{"formula": "rock-salt RbI", "sg": "Fm-3m", "experiment": "volume = 49.21 Å³/atom (diffraction)", "xc": "DFT-HSE06", "mean atomic volume [Å³/atom]": 52}
{"formula": "Hf9AlSi4", "sg": "Fmmm", "xc": "DFT-r2SCAN", "ΔHf [eV atom⁻¹]": -0.7}
{"formula": "MgSnI4", "sg": "Imma", "xc": "DFT-r2SCAN", "ΔHf [eV atom⁻¹]": -0.9}
{"formula": "BaSrZrTiN4", "sg": "P4mm", "xc": "DFT-r2SCAN", "ΔHf [eV atom⁻¹]": -1.5}
{"formula": "magnesium aluminum tin nitride (MgAl2SnN4)", "sg": "I-4", "case": "point defect H_i", "xc": "DFT-r2SCAN", "binding energy for single-H insertion [eV]": -1.93, "partial atomic volume of a single added H atom [Å^3]": 7.2, "H-induced change in net cell magnetic moment (one atom added) [Bohr magnetons]": 1}
{"formula": "BaLaAlTiO6", "sg": "P42/mmc", "xc": "DFT-r2SCAN", "net magnetization [Bohr magnetons per atom]": 0.0}
{"formula": "barium calcium oxide (BaCaO2)", "sg": "Pnma", "xc": "r2SCAN+rVV10", "mass density [g/cm^3]": 5.00, "energy above the lowest-energy combination of other phases [meV atom⁻¹]": 59, "crystal binding energy relative to isolated atoms [eV atom⁻¹]": 5.53}
{"formula": "TbY2Au2As4", "sg": "C2/m", "xc": "DFT-r2SCAN", "ΔHf [eV atom⁻¹]": -1.1}
{"formula": "intermetallic Hf2TaOs4In", "sg": "P4/mmm", "xc": "DFT (LDA)", "mean atomic volume [Å³/atom]": 16}
{"formula": "vanadium oxide (V13O33)", "sg": "Cm", "xc": "r2SCAN+U", "ΔHf [eV atom⁻¹]": -2.2}
{"formula": "Si2O3S2 (10-1) surface", "sg": "C2/c", "xc": "DFT-r2SCAN", "surface formation energy [J m⁻²]": 1.0}
{"formula": "Ba12Zn12ZrSnS28", "sg": "I4/m", "xc": "HSEsol", "ΔHf [eV atom⁻¹]": -1.6}
{"formula": "diboron trioxide", "sg": "Cmcm", "experiment": "B2O3 (amorphous): optical gap = 7.2 eV", "xc": "DFT-r2SCAN", "calculated band gap Eg [eV]": 6.2}
{"formula": "MoTeSe", "sg": "P31c", "xc": "DFT-HSE06", "calculated band gap Eg [eV]": 1.4}
{"formula": "intermetallic La3Pd3Pb2", "sg": "P6_3/mcm", "xc": "DFT-PBEsol", "mass density [g/cm^3]": 9.36, "energy above the lowest-energy combination of other phases [meV atom⁻¹]": 189, "DOS at EF [per eV per atom]": 0.74}
{"formula": "In(HF)(HF2)F2", "sg": "P-1", "xc": "optB86b-vdW", "ΔHf [eV atom⁻¹]": -2.1}
{"formula": "LiCu5Mg3Zn4Al4Se16 (1-12) surface", "sg": "P1", "xc": "DFT-r2SCAN", "surface formation energy [J m⁻²]": 0.5}
{"formula": "LaCuSi", "sg": "P63/mmc", "case": "(0001) surface", "xc": "DFT-r2SCAN", "work function φ [eV]": 1.8}
{"formula": "calcium magnesium selenide (CaMgSe2)", "sg": "P4/mmm", "xc": "r2SCAN+rVV10", "ΔHf [eV atom⁻¹]": -1.8}
{"formula": "Ca8PdGe11O32", "sg": "C2/m", "xc": "DFT-HSE06", "net magnetization [Bohr magnetons per atom]": 0.0}
{"formula": "molybdenum cobalt silicide (Mo2Co3Si)", "sg": "P6_3/mmc", "xc": "DFT-PBEsol", "ΔHf [eV atom⁻¹]": -0.4}
{"formula": "CuAl2PN4 (110) surface", "sg": "I-42m", "xc": "r2SCAN+rVV10", "surface formation energy [J m⁻²]": 2.6}
{"formula": "barium strontium palladium silicide (BaSrPd4Si4)", "sg": "P4/mmm", "case": "(001) surface plane", "xc": "DFT-r2SCAN", "surface formation energy [J m⁻²]": 0.8}
{"formula": "BeGa2GeAs4", "sg": "I-4", "xc": "r2SCAN+rVV10", "modulus of rigidity (G) [GPa]": 53, "Young's modulus E [GPa]": 129}